Simulation summary

Task: estimate the PBE result for AlLaO3 in Imma, No. 74.
Answer: mean electron mass 0.65 electron masses

Task: estimate the PET-MAD-S 1.6 (machine-learned potential) result for ordered PtGe0.375Si0.625 in Pm, No. 6.
Answer: lowest optical phonon at the zone centre (negative if imaginary) -25.39 cm⁻¹

Q: What does PBE+D3(BJ) give for ScSbI6 in R3?
A: The hole mass (harmonic mean over directions) is 0.964 m_e.

Task: estimate the MACE-MPA-0 (machine-learned potential) result for Ga3In3P2As4 in Pm, No. 6.
Answer: volume 25.6 Å³ per atom

Task: estimate the r2SCAN result for VZrN2 in P-3m1, No. 164 ((0001) biaxial strain, ε = -4.5%).
Answer: density of states within about 0.2 eV of the Fermi level 0.528 states/eV per atom and mean Fermi velocity 3.940 10⁵ m/s

Task: estimate the PBEsol result for ordered In0.5Al0.5N in P4/mmm, No. 123.
Answer: volume 10.7 Å³ per atom

Task: estimate the r2SCAN result for GeSi2O6 in C2 (+0.75% uniaxial strain along [001]).
Answer: calculated smallest direct gap 5.430 eV

Task: estimate the PBEsol result for AlScInN3 in Imm2.
Answer: lattice constant a 3.102 Å, lattice constant b 4.478 Å, lattice constant c 9.312 Å, density 5.875 g/cm³ and mean distance to the nearest neighbour 2.125 Å

Task: estimate the EAM (force field) result for Pb4Au in Ccce, No. 68 (+1.5% [100]/[001] shear strain).
Answer: energy relative to the unstrained cell 0.192 meV/atom and shear stress 0.141 GPa

Q: What does MACE-MPA-0+D3(BJ) (machine-learned potential) give for PtZrS4 in P3m1, No. 156?
A: The energy of formation is -1.02 eV per atom.

As measured, InTe (I4/mcm) has a formation enthalpy of -71.2 kJ/mol (298.15 K, direct synthesis in a calorimetric bomb).
Task: estimate the LDA result for InTe in R3m (remark: doubtful: it includes the strain energy of another functional's geometry).
Answer: energy of formation -0.27 eV per atom

Q: What does MACE-MPA-0 (machine-learned potential) give for Ag2MgC2O6 in R-3?
A: The elastic constant C11 is 128.3 GPa, the elastic constant C12 is 44.07 GPa, the elastic constant C13 is 44.30 GPa, the elastic constant C33 is 65.63 GPa and the elastic constant C44 is -2.85 GPa.